First-principles data

Calculations on IrSbSe (P21/c) (on the lattice of IrSbTe) with r2SCAN meta-GGA yield a theoretical minimum direct energy gap of 0.747 eV.
Calculations on B4InP3Sb2 (R3m, No. 160) with HSE06 hybrid DFT (remark: doubtful) yield a theoretical minimum direct energy gap of 0.826 eV.
Calculations on Al2GeTe (I-42d) (at 4 GPa) with HSE06 hybrid DFT yield a theoretical minimum direct energy gap of 1.534 eV.
Calculations on zircon-type scandium orthovanadate (I41/amd, No. 141) with AM05 yield a theoretical minimum direct energy gap of 2.642 eV. In experiments on it, the optical gap is 3.49 eV (77 K, lowest band of the luminescence excitation spectrum).
Calculations on Ga2InN6Sc3 (Amm2, No. 38) ((001) in-plane biaxial strain of -2%) with HLE16 yield a theoretical minimum direct energy gap of 0.910 eV.
Calculations on B-ditantalum pentoxide with evGW@r²SCAN yield a theoretical minimum direct energy gap of 5.563 eV. Experiment gives Ta2O5 (Amm2) a band gap of 4.0 eV (powder, diffuse reflectance).
Calculations on Cs2F4O2Te (I4/mmm, No. 139) with HSE06 hybrid DFT yield a theoretical minimum direct energy gap of 5.315 eV, a VRH Poisson's ratio of 0.345, a longitudinal sound velocity v_l (polycrystalline) of 2.289 km s⁻¹, a S-wave velocity of the polycrystalline material of 1.114 km s⁻¹ and a Θ_D (elastic) of 132.2 K.
Calculations on AgAuGa2Se4 (I-4) (+2.25% uniaxial strain along [100], other dimensions held) with r²SCANh yield a theoretical minimum direct energy gap of 0.701 eV.
With BEEF-vdW, we obtain for Ag3TiF7 (R3m) a theoretical minimum direct energy gap of 1.867 eV.
Calculations on Pt3S8Sn (P-3m1, No. 164) with HSE06+D3(BJ) yield a theoretical minimum direct energy gap of 1.783 eV.
Calculations on C11H8BrN3O (P-1, No. 2) (under an applied pressure of 4 GPa) with rev-vdW-DF2 yield a theoretical minimum direct energy gap of 2.032 eV.
Calculations on BrKO3 (P21/m, No. 11) with r2SCAN meta-GGA yield a theoretical minimum direct energy gap of 4.768 eV.